According to r2SCAN, Ca2FeMoO6 [P21/c] has a K_0 of 172 GPa. According to r2SCAN, perovskite gadolinium orthogallate has a K_0 of 196 GPa. At the r2SCAN level, TbHf15Ti16Al16 [P-3m1] shows a K_0 of 110 GPa. At the r2SCAN level, La4PdSi3 [Pmm2, orthorhombic] shows a K_0 of 64 GPa. At the r2SCAN level, LiHf3N4 [Pm-3m, cubic] shows a K_0 of 256 GPa. At the r2SCAN level, Sr2YO3 [Immm, orthorhombic] shows a K_0 of 110 GPa. At the r2SCAN level, LaTa2Ge2 [I4/mmm] shows a K_0 of 126 GPa. According to PBEsol, La8MgGa7O24 [P-1, triclinic] has a K_0 of 161 GPa. At the r2SCAN+rVV10 level, AgMg2InS4 [Pmn21, orthorhombic] shows a K_0 of 61 GPa. According to r2SCAN, AgB3O5 [Pna21, orthorhombic] has a K_0 of 131 GPa. At the r2SCAN level, Cs2Mg3SnP4 [Ibam, orthorhombic] shows a K_0 of 27 GPa. According to r2SCAN, NiCoTe2 [P-3m1, trigonal] has a K_0 of 68 GPa. At the r2SCAN+rVV10 level, γ-germanium(II) telluride [Pnma, orthorhombic] shows a K_0 of 29 GPa. Measurements on GeTe (R3m) find a bulk modulus of 35 GPa (synchrotron powder XRD in a diamond anvil cell). According to r2SCAN, Mn2Si [I4/mmm] has a K_0 of 119 GPa. At the r2SCAN+rVV10 level, CaAl2O4 [P21/c] shows a K_0 of 96 GPa. According to r2SCAN, double perovskite Sr2LuNbO6 has a K_0 of 154 GPa. At the r2SCAN level, rubidium ozonide (RbO3) [P21, monoclinic] shows a K_0 of 19 GPa. According to r2SCAN+rVV10, Hg8Cd3FeTe12 [P1, triclinic] has a K_0 of 43 GPa. At the r2SCAN level, TmRuP [Pnma, orthorhombic] shows a K_0 of 167 GPa. At the r2SCAN+rVV10 level, Cu2C5NH12Br3 [P-1] shows a K_0 of 16 GPa. According to r2SCAN, Sc2Pd2In [P42/mnm] has a K_0 of 108 GPa. According to r2SCAN+rVV10, TeSe [P3121, trigonal] has a K_0 of 22 GPa. At the r2SCAN+rVV10 level, NaYbSe2 [R-3m] shows a K_0 of 43 GPa. At the r2SCAN level, Ni4Rh3 [I4/mmm, tetragonal] shows a K_0 of 228 GPa. According to r2SCAN, MnCoAs [Pnma, orthorhombic] has a K_0 of 90 GPa. At the r2SCAN+rVV10 level, Mn2NbS6 [R-3, rhombohedral] shows a K_0 of 40 GPa. According to r2SCAN+rVV10, K2Hg6Sn [P-3m1, trigonal] has a K_0 of 30 GPa. At the r2SCAN level, PbFCl-type LaSeF [P4/nmm] shows a K_0 of 88 GPa. At the r2SCAN level, Ti5VIr6 [Immm, orthorhombic] shows a K_0 of 245 GPa. At the r2SCAN level, Ca2MgAsN [P21/m, monoclinic] shows a K_0 of 56 GPa. According to r2SCAN, Ti6Ga2C [P4/mmm, tetragonal] has a K_0 of 136 GPa. According to r2SCAN, Mn10Pb3Si3 [Cm, monoclinic] has a K_0 of 57 GPa.